When TmCrGe (I4/mmm) is calculated with r²SCAN, the V/N is 19.4 Å³/atom. We ran r²SCAN on In2B3 (P-3m1) and found that its V/N is 15.4 Å³/atom. We ran r²SCAN+rVV10 on BPTeSe3 (P-1) and found that its V/N is 26.2 Å³/atom. When NiMnTi2N4 (P3m1) is calculated with r²SCAN, the V/N is 10.4 Å³/atom. When SrSnNbN3 (P2/c) is calculated with r²SCAN, the V/N is 16.6 Å³/atom. We ran r²SCAN on YScZrO5 (P1) and found that its V/N is 12.6 Å³/atom. When AgAsSe3 (P21) is calculated with r²SCAN+rVV10, the V/N is 27.2 Å³/atom. When LiLa2YHfTiO9 (P-1) is calculated with r²SCAN, the V/N is 12.5 Å³/atom. When La2Fe2GaGe2Si (P1) is calculated with r²SCAN, the V/N is 19.8 Å³/atom. We ran r²SCAN+rVV10 on InSiPS2 (P2) and found that its V/N is 23.6 Å³/atom. We ran r²SCAN on YMgAuO3 (P21/m) and found that its V/N is 13.7 Å³/atom. We ran r²SCAN+rVV10 on LaWO5 (Cmmm) and found that its V/N is 12.6 Å³/atom. When TiV3Ru8SnGe3 (Pm-3m) is calculated with r²SCAN, the V/N is 13.9 Å³/atom. We ran r²SCAN+U on WReO6 (Fm-3m) (spin-unpolarized) and found that its V/N is 13.4 Å³/atom. We ran r²SCAN+rVV10 on Tl2TeO6 (Pbcn) and found that its V/N is 13.0 Å³/atom. We ran r²SCAN+rVV10 on TlPm4Se3 (I4/mmm) and found that its V/N is 27.2 Å³/atom. We ran r²SCAN on BaSnMoO6 (Pc) and found that its V/N is 15.6 Å³/atom. We ran r²SCAN on PdNbO4 (C2/c) and found that its V/N is 12.7 Å³/atom. We ran r²SCAN on Zn3TeO6 (Pna21) and found that its V/N is 11.2 Å³/atom. Experimentally, Zn3TeO6 (C2/c) has a volume of 11.32 Å³/atom (293 K, diffraction). We ran r²SCAN+rVV10 on Cu2SnO5 (C2/c) and found that its V/N is 10.2 Å³/atom. We ran r²SCAN on LiCuMn3Se4 (P-43m) and found that its V/N is 22.6 Å³/atom. We ran r²SCAN on ordered BeTe0.75Se0.25 (P-4m2) and found that its V/N is 21.2 Å³/atom. We ran r²SCAN+rVV10 on SnRu2Se4 (Pc) and found that its V/N is 19.3 Å³/atom. We ran r²SCAN on Ca9Sn3O (P-3m1) and found that its V/N is 27.9 Å³/atom. When PdZrF8 (P4_2/m) is calculated with r²SCAN+rVV10, the V/N is 16.1 Å³/atom. We ran r²SCAN on Sr3MgGeP4 (P2_12_12_1) and found that its V/N is 25.3 Å³/atom. We ran r²SCAN+rVV10 on AlZrMoS5 (R-3m) and found that its V/N is 19.7 Å³/atom. When Sc2O3 (R-3c) (spin-unpolarized) is calculated with r²SCAN+U, the V/N is 11.7 Å³/atom. As measured, Sc2O3 (Ia-3) has a volume of 11.92 Å³/atom (diffraction). When Li3CoPt4 (I4/mmm) is calculated with r²SCAN, the V/N is 13.2 Å³/atom. We ran r²SCAN on Cr7Ge (P4/nmm) and found that its V/N is 13.1 Å³/atom. When ZnAl2SiO6 (Cmce) is calculated with r²SCAN, the V/N is 9.4 Å³/atom. When TbZrVO6 (P4/nmm) is calculated with r²SCAN, the V/N is 12.9 Å³/atom.